SevenNet-l3i5 (machine-learned potential) gives ordered ZnS0.5Se0.5 [P63mc] a formation energy of -0.75 eV per atom. PET-OMat-S+D3(BJ) (machine-learned potential) gives HgCd3S3Se [P3m1] a bulk modulus of 55 GPa. PBE gives Al4P2AsSb [Pmm2] (uniaxially strained by +1.5% along [100]) (remark: doubtful) a mean electronic relative permittivity of 9.665 and a long-wavelength refractive index (mean over directions) of 3.109. PBE+D3(BJ) gives Mo2S3Se [P3m1] (+3.6% shear strain between [11-20] and [0001]) a hole mass (harmonic mean over directions) of 0.782 m_e, an energy relative to the unstrained cell of 1.507 meV/atom and a shear stress of 0.717 GPa. LDA gives Zn3S2Se [I-4m2] (-1% biaxial strain in the (001) plane) a hole mass (harmonic mean over directions) of 0.298 m_e, an energy relative to the unstrained cell of 1.193 meV/atom and a mean in-plane stress, positive in tension of -0.987 GPa. HSE06@PBE predicts that HfZrBa2O6 [P4/mmm] has a computed smallest direct gap of 5.195 eV. PBEsol gives LaMg2Te3F [P-6m2] (under biaxial strain of +2.4% in the (0001) plane) a strain normal to the (0001) plane of -1.589 %. PET-OMat-S (machine-learned potential) predicts that Fe9NiPtPd [Pm] has a lowest optical phonon at the zone centre (negative if imaginary) of 47.52 cm⁻¹. PET-OMAD-S (machine-learned potential) gives GaYN2 [P3m1] a formation energy of -0.94 eV per atom. PBE+U predicts that NiAg2Ge2O6 [Fdd2] has a magnetic moment of 0.18 μB per atom. r2SCAN predicts that LiAgSbNbO6 [R3] has a volume of 11.4 Å³ per atom. LDA predicts that tin ditelluride [Fd-3m] ((001) biaxial strain, ε∥ = +3%, ε⊥ = 0) has a mean distance to the nearest neighbour of 2.957 Å, a shortest distance from Te to its first shell of neighbours of 2.957 Å and a longest distance from Te to its first shell of neighbours of 2.972 Å. PBE predicts that MgCdZnO3 [Imm2] (-1.5% uniaxial strain along [100]) has a longest distance from O to its first shell of neighbours of 2.218 Å and a mean transverse strain of 0.513 %. r2SCAN gives Sn2Au2NiIn [Immm] a formation energy of -0.03 eV per atom. r2SCAN gives AlSc2YN4 [P2/m] a hole mass (harmonic mean over directions) of 0.362 m_e. PW91 gives W2Ta [Fmmm] (under biaxial strain of +2.4% in the (001) plane) a density of states within about 0.2 eV of the Fermi level of 0.482 states/eV per atom and a mean Fermi velocity of 7.178 10⁵ m/s. PBEsol predicts that SiGeP2O [P21] (under biaxial strain of +1% in the (010) plane) has an electron effective mass of 0.39 electron masses. MS2 gives tungsten diarsenide [I4/mmm] a density of states within about 0.2 eV of the Fermi level of 0.681 states/eV per atom and a mean Fermi velocity of 5.109 10⁵ m/s. HSE06 predicts that NbRuSr2O6 [I4/m] ((001) biaxial strain, ε∥ = +1.5%, ε⊥ = 0) has a magnetic moment of 0.10 μB per atom. PBEsol+U predicts that AuCsF2 [R-3m] has a computed band gap of 0.25 eV. PBEsol predicts that AlGaSc2O6 [P-6m2] ((0001) biaxial strain, ε∥ = -3.6%, ε⊥ = 0) has an electron effective mass of 0.60 electron masses. In the lab, LaAgOS (P4/nmm) shows a volume of 18.53 Å³/atom (diffraction). PBE gives lanthanum silver oxysulfide [P3m1] a volume of 22.5 Å³ per atom. LDA predicts that hexagonal chromium disilicide has a lowest optical phonon at the zone centre (negative if imaginary) of 208.8 cm⁻¹. LDA gives ZnC2S4 [P21/c] a density of states within about 0.4 eV of the Fermi level of 0.255 states/eV per atom.